First-principles data

compound; space group; case; expt.; method; remark; result
Pt2Cu3; R-3m; -1.2% biaxial strain in the (0001) plane; -; DFT-PBEsol; -; "near-Fermi-level density of states (DOS, window half-width ≈ 0.2 eV) 0.357 states/eV per atom; total energy per atom referenced to zero strain 4.630 meV/atom; average in-plane stress (σxx + σyy)/2 (tensile > 0) -5.128 GPa"
TaGe2; Fddd; -; TaGe2 (P6222): volume 15.79 Å³/atom (diffraction); DFT-PBEsol; -; average volume per atom 16 Å³/atom
rhombohedral Sr3W2O9; R-3m, rhombohedral; -; -; M06-SX; -; computed energy band gap 4.6 eV
Na2YBiTe4; P2/m; +2% biaxial strain in the (100) plane; -; DFT-r2SCAN; -; low-frequency dielectric constant 28
tetragonal CrWMo2Pt8; I4/mmm, tetragonal; -; -; r²SCAN-L; -; "near-Fermi-level density of states (DOS, window half-width ≈ 0.4 eV) 0.776 states/eV per atom; spin polarisation in the vicinity of the Fermi level 4.05 %; max. atomic spin moment ms 1.941 Bohr magnetons"
tetragonal Sr2PdH4; I4/mmm, tetragonal; -; -; LAK; -; average volume per atom 16 Å³/atom
hexagonal HfTaAsP; P-6m2, hexagonal; -; -; DFT-r2SCAN; -; "mass per unit volume 10.87 g/cc; nearest-neighbor distance averaged over all atoms 2.549 Å; unit cell dimension a 3.687 Å; unit-cell parameter c 12.08 Å; average nearest-neighbor distance at the 6-coordinate Ta site 2.587 Å"
triclinic TaNb5As2P4; P1, triclinic; -; -; DFT-PBEsol; -; "transverse wave speed cT in a polycrystalline solid 3.759 km/s; Debye characteristic temperature from elastic data 493.1 K"
tetragonal ordered Ga0.8Al0.2N; I-4m2, tetragonal; -; Ga0.8Al0.2N (alloy, wurtzite, P63mc): band gap 3.88 eV (film, 295 K, optical transmission); TASK; -; computed smallest valence-to-conduction band gap at the same k-point 3.242 eV
orthorhombic SrPtNi; Imma, orthorhombic; -; -; DFT-HSE06; -; near-Fermi-level density of states (DOS, window half-width ≈ 0.4 eV) 0.428 states/eV per atom
cubic CrTaF6; Fm-3m, cubic; -; -; DFT-r2SCAN; -; "mass per unit volume 4.057 g/cc; nearest-neighbor distance averaged over all atoms 1.974 Å; unit cell dimension a 8.282 Å; average nearest-neighbor distance at the 6-coordinate Cr site 2.199 Å"
Hf2CrMn3; R-3m; -; -; DFT-r2SCAN; doubtful; magnetic moment 0.6 μ_B/atom
tetragonal V2Cu3Zn; P4/mmm, tetragonal; -; -; DFT-HSE06; -; computed energy band gap 0.0 eV
monoclinic AlScIn2N4; P2/m, monoclinic; -; -; DFT-r2SCAN; -; reciprocal of the direction-averaged inverse hole effective mass 0.467 m₀
Fe3Si; I4/mmm; -; Fe3Si (Fm-3m): saturation moment per atom 1.2 μB (saturation magnetization); DFT (LDA); -; magnetic moment 1.0 μ_B/atom
triclinic Na2LiInBr2Cl4; P1, triclinic; -1.6% uniaxial deformation along [100]; -; PET-OMat-S (machine-learned potential); -; "total energy per atom referenced to zero strain 0.616 meV/atom; stress along the uniaxial loading direction (positive for tension) -0.444 GPa"